| compound | symmetry | system | experimental value | method | remark | result |
|---|---|---|---|---|---|---|
| AlAs<sub>3</sub>Mn<sub>2</sub> | P-6m2, #187 | - | - | DFT-PBEsol | - | net magnetization 0.98 Bohr magnetons per atom |
| O<sub>8</sub>ScTa<sub>2</sub>Y | P2, #3 | +1.6% uniaxial deformation along [010] | - | MACE-MPA-0 (machine-learned potential) | - | strain energy per atom 1.201 meV per atom; uniaxial stress (tension positive) 1.936 GPa |
| Fe<sub>2</sub>GeMn | R-3m, #166 | (0001)-plane biaxial strain: +3%, cell clamped out of plane | - | SevenNet-0 (machine-learned potential) | - | strain energy per atom 28.17 meV per atom; avg. in-plane stress (+ = tension) 11.71 GPa |
| Hf<sub>2</sub>MgO<sub>5</sub> | Cmcm, #63 | biaxially strained by +1% in the (010) plane | - | DFT-PBEsol | - | V/N 13.2 Å3/atom |
| LaNbO<sub>4</sub> (lanthanum orthoniobate) | I4<sub>1</sub>/a, #88 | biaxially strained by +1.5% in the (001) plane | - | DFT-PBE | doubtful | hole eff. mass (directional harmonic avg.) 2.442 m₀ |
| AgF<sub>4</sub>Li | P2<sub>1</sub>/c, #14 | ε = +4.5% along [100], all other strain components zero | - | DFT-r2SCAN | doubtful | conduction-band effective mass 3.84 m₀ |
| WN (tungsten mononitride) | P6<sub>3</sub>mc, #186 | biaxially strained by +3% in the (0001) plane | unstrained WN (P-6m2): volume 10.23 Å³/atom (diffraction) | MACE-MPA-0 (machine-learned potential) | - | V/N 12.1 Å3/atom |
| AlAsIn<sub>2</sub>Sb<sub>2</sub> | Imm2, #44 | biaxially strained by -3% in the (001) plane | - | DFT-PBE | doubtful | strain energy per atom 12.66 meV per atom |
| BeCGeTe | I2<sub>1</sub>2<sub>1</sub>2<sub>1</sub>, #24 | - | - | PET-MAD-S 1.6 (machine-learned potential) | - | G<sub>Hill</sub> 54.29 GPa; E<sub>Hill</sub> 136.7 GPa; Poisson's ratio from the Hill-averaged bulk and shear moduli 0.259; speed of sound (longitudinal, polycrystalline) 5.519 km s⁻¹; aggregate shear-wave velocity V<sub>S</sub> 3.147 km s⁻¹; Debye characteristic temperature from elastic data 406.9 K |
| Ag<sub>2</sub>NaS<sub>4</sub>Sb | I-42m, #121 | - | - | WC | - | formation enthalpy -0.33 eV atom⁻¹ |
| AlW<sub>7</sub> | P2/m, #10 | - | - | PET-MAD-S 1.6 (machine-learned potential) | - | lowest zone-center optical phonon frequency (negative if imaginary) 81.44 cm-1 |
| Mg<sub>2</sub>O<sub>6</sub>SnTi | P4/mmm, #123 | - | - | DFT-PBE | - | formation enthalpy -1.98 eV atom⁻¹ |
| ordered Mg<sub>0.5</sub>Cd<sub>0.5</sub>WO<sub>4</sub> | P2, #3 | - | - | PBE0 | - | calculated band-gap energy 5.30 eV |
| TiW | Cmmm, #65 | -3% uniaxial deformation along [010] | - | DFT-r2SCAN | - | V/N 15.9 Å3/atom |
| ordered Zr<sub>0.5</sub>Ti<sub>0.5</sub>C | C2/m, #12 | - | - | PET-OMAD-S (machine-learned potential) | - | bulk modulus 227 GPa |
| ordered Hf<sub>0.5</sub>Ti<sub>0.5</sub>Si | Cmmm, #65 | - | - | DFT-PBE | - | formation enthalpy -0.47 eV atom⁻¹ |
| CoMo<sub>2</sub>RuTa<sub>4</sub> | R-3m, #166 | - | - | DFT-PBE | - | net magnetization 0.14 Bohr magnetons per atom |
| MoSi<sub>6</sub>W<sub>2</sub> | Fmmm, #69 | +0.8% uniaxial deformation along [010] | - | PET-OMAD-S (machine-learned potential) | - | strain energy per atom 1.239 meV per atom; uniaxial stress (tension positive) 3.646 GPa |
| ordered Mg<sub>0.25</sub>Cd<sub>0.75</sub>S | P3m1, #156 | - | - | MACE-MPA-0 (machine-learned potential) | - | bulk modulus 51 GPa |
| LaO<sub>6</sub>Ti<sub>2</sub>Y | P4/mmm, #123 | - | - | SevenNet-0 (machine-learned potential) | - | lowest zone-center optical phonon frequency (negative if imaginary) -237.5 cm-1 |
| Al<sub>2</sub>Ir | P4/mmm, #123 | - | - | MACE-MPA-0 (machine-learned potential) | - | V/N 17.0 Å3/atom |
| InN<sub>6</sub>Sc<sub>5</sub> | C2/m, #12 | - | - | DFT-PBEsol | - | shortest Sc–neighbor distance in the first coordination shell 2.186 Å; maximum first-shell Sc–neighbour separation r<sub>max</sub> 2.270 Å |
| SbTi<sub>3</sub> | Pm-3n, #223 | - | - | DFT-PBE | - | DOS within ~0.2 eV of E<sub>F</sub> 1.706 states/eV per atom |
| ordered La<sub>2</sub>S<sub>1.5</sub>Te<sub>1.5</sub> | R3m, #160 | - | - | optB86b-vdW | - | V/N 33.0 Å3/atom |